DFT results

## NbWAl10 in R-3, #148, -1% uniaxial strain parallel to [0001]
DFT-r2SCAN results
cell volume per atom: 15.4 Å^3/atom

## BiTaTe4 in P-6m2, #187
rev-vdW-DF2 results
D(E) averaged from about 0.2 eV below to about 0.2 eV above EF: 0.888 states/eV per atom

## GeCuPF in P4/mmm, on the lattice of SnCuPF
DFT-PBE results
C13: 28.14 GPa
C33: 209.0 GPa
C44: 26.38 GPa
Poisson's ratio (Hill): 0.211
polycrystalline longitudinal sound velocity: 3.821 km s⁻¹
transverse acoustic velocity vT in polycrystalline form: 2.312 km s⁻¹

## Li4VCO6 in C2, #5
r2SCAN+rVV10 results
total magnetic moment per atom: 0.08 μB/atom

## In2AlP3 in I-4m2, #119
GLLB-SC results
hole effective mass (harmonic mean over directions): 0.254 m_e

## Ba3Ti2SnO9 in P4/mmm, at 8 GPa
DFT-PBEsol results
effective mass of electrons: 0.62 m_e

## HfZrTi2O8 in P2, #3
DFT-PBEsol results
remark: without LO-TO splitting
ω_max(Γ): 809 cm^-1

## PtSn4 in Ccce, #68, -3.6% equibiaxial strain in (001)
AM05 results
D(E) averaged from about 0.2 eV below to about 0.2 eV above EF: 0.296 states/eV per atom

## ScWC2 in P63/mmc
PET-OMat-S (machine-learned potential) results
C44: 138.2 GPa
Poisson's ratio (Hill): 0.224
polycrystalline longitudinal sound velocity: 6.856 km s⁻¹
transverse acoustic velocity vT in polycrystalline form: 4.087 km s⁻¹
Debye characteristic temperature from elastic data: 602.1 K

## V2MnCoAs2 in R3m, #160, -3% equibiaxial strain in (11-20)
DFT-PBE results
unit-cell parameter a: 3.858 Å
c: 18.44 Å
ρ: 7.458 g/cm3
mean nearest-neighbour distance: 2.300 Å
minimum first-shell distance around Mn: 2.230 Å
longest center-to-vertex distance in the Mn coordination polyhedron: 2.433 Å

## TaTiRe2 in P2/m, #10, -1% equibiaxial strain in (001)
DFT-r2SCAN results
D(E) averaged from about 0.2 eV below to about 0.2 eV above EF: 0.463 states/eV per atom

## ZnSbBiSe in P4/nmm, #129, pressure: 3 GPa
DFT-r2SCAN results
unit-cell parameter a: 4.709 Å
c: 8.806 Å
ρ: 8.079 g/cm3
mean nearest-neighbour distance: 2.809 Å
average nearest-neighbor distance at the 4-coordinate Se site: 2.776 Å

## ZnAl2O4 in Fd-3m, on the lattice of CdAl2O4
PBEsol+U results
calculated lowest direct bandgap: 3.193 eV

## CdSbInS4 in I-4
DFT-PBE results
remark: doubtful: it includes the strain energy of another functional's geometry
E_f: -0.37 eV per atom

## TaPt3 in Pm-3m, #221
MACE-MPA-0 (machine-learned potential) results
remark: without LO-TO splitting
ω_max(Γ): 157 cm^-1

## GeSi5N8 in Pm, #6, +1.5% equibiaxial strain in (001)
DFT-PBEsol results
calculated lowest direct bandgap: 3.977 eV

## InLiO in P4/mmm, #123, -0.75% equibiaxial strain in (001)
DFT-PBEsol results
ε⊥ (normal to the (001) plane): 0.143 %

## TaSi5C6 in P3m1, #156, -0.8% equibiaxial strain in (11-20)
DFT-r2SCAN results
ε⊥ (normal to the (11-20) plane): 0.323 %

## LaNbO4 in P-4m2, #115
HSEsol results
calculated lowest direct bandgap: 3.358 eV
experiment: LaNbO4 (monoclinic fergusonite, C2/c): band gap = 4.35 eV (powder, UV-vis diffuse reflectance)

## Pb2SnRuO6 in P4/mmm, at 12 GPa
revPBE results
total magnetic moment per atom: 0.10 μB/atom

## CO2 in P42/mnm, #136
DFT-r2SCAN results
calculated band gap Eg: 0.95 eV

## FeNiP2I2 in Pm, #6, pressure: 6 GPa
DFT-r2SCAN results
remark: doubtful: two programs disagree under PBEsol
unit-cell parameter a: 5.288 Å
average nearest-neighbor distance at the 4-coordinate I site: 2.734 Å

## Pb2SnTiO6 in P4mm, #99
DFT (LDA) results
remark: doubtful
effective mass of electrons: 0.74 m_e

## orthorhombic Sr2Si, -0.75% equibiaxial strain in (010)
DFT-PBE results
calculated band gap Eg: 0.36 eV

## Ga5AlAs6 in P3m1, #156
DFT (LDA) results
effective mass of electrons: 0.04 m_e

## Au3Ag2In2Sn2 in Imm2, -2.25% biaxial strain in the (100) plane
SevenNet-0 (machine-learned potential) results
cell volume per atom: 23.8 Å^3/atom

## MgZnSn2O6 in R3, #146
DFT-PBE results
cell volume per atom: 12.0 Å^3/atom

## AlB2-type HoB2
DFT-PBE results
average band velocity magnitude at EF: 2.634 10⁵ m/s
maximum atom-resolved spin moment: 3.779 μB

## Ni4SiGe3 in Pmn21, #31
PET-OMat-S (machine-learned potential) results
Hill shear modulus: 54.11 GPa
E_VRH: 143.8 GPa
Poisson's ratio (Hill): 0.328
polycrystalline longitudinal sound velocity: 5.306 km s⁻¹
transverse acoustic velocity vT in polycrystalline form: 2.682 km s⁻¹
Debye characteristic temperature from elastic data: 378.2 K

## GaAlNSb in P-6m2, #187
DFT-PBE results
D(E) averaged from about 0.2 eV below to about 0.2 eV above EF: 0.507 states/eV per atom
average band velocity magnitude at EF: 3.722 10⁵ m/s

## monoclinic NaOH in P21/m
PET-MAD-S 1.6 (machine-learned potential) results
cell volume per atom: 10.1 Å^3/atom
experiment: volume = 10.98 Å³/atom (diffraction)

## MnMgSSe, 2D sheet, lattice fixed to that of MnFeSSe
DFT-PBEsol results
remark: doubtful
work function Φ: 4.83 eV